Simulation summary

When HfGe2 (Cmcm) is measured, the volume is 18.03 Å³/atom (diffraction). With r2SCAN meta-GGA, we obtain for hafnium digermanide (Amm2) a cell volume per atom of 18 Å³/atom.
With r2SCAN meta-GGA, we obtain for Mg3HgO2F4 (C2/m) a formation energy from the elements of -2.9 eV per atom.
With r2SCAN+rVV10, we obtain for Li2BaMg2GeTe2 (R-3m) an incompressibility of 38 GPa.
Calculations on KBa2MgMn4As5 (P4mm) with r2SCAN+rVV10 yield a largest local moment of 3.97 Bohr magnetons, a magnetization of 0.00 T and an energy advantage of parallel spin alignment over the best alternative arrangement of -427 meV per magnetic atom.
Calculations on Hf5TaPd8 (P4/mmm) with r2SCAN meta-GGA yield a density ρ of 13.18 g/cc, an energy above the convex hull of competing phases of 47 meV/atom, an E_coh of 5.87 eV per atom and an electronic DOS g(E_F) of 0.59 per eV per atom.
With r2SCAN meta-GGA, we obtain for NiPt2Sn6 (Immm) a formation energy from the elements of -0.3 eV per atom.
Calculations on the (10-12) surface of BaAgP (P63/mmc) with r2SCAN meta-GGA yield an ionization energy of 3.0 eV.
Calculations on TaW2Mo(114) (Immm) with r2SCAN meta-GGA yield an E_vac − E_F of 4.3 eV.
Experimentally, TiO2 (Pbca) has a band gap of 3.0 eV (brookite). Calculations on orthorhombic I titania with HSE06 hybrid DFT yield a theoretical minimum direct band gap of 3.62 eV.
Calculations on KAuC (Cmcm) with r2SCAN meta-GGA yield a net magnetization of 0.0 μB/atom.
With r2SCAN meta-GGA, we obtain for the (0001) surface of TaFeIr2Al2 (P-3m1) an E_vac − E_F of 3.9 eV.
With r2SCAN meta-GGA, we obtain for Ti3O (Pmma) a density ρ of 4.96 g/cc, an energy above the convex hull of competing phases of -24 meV/atom, an E_coh of 5.76 eV per atom and an electronic DOS g(E_F) of 0.25 per eV per atom.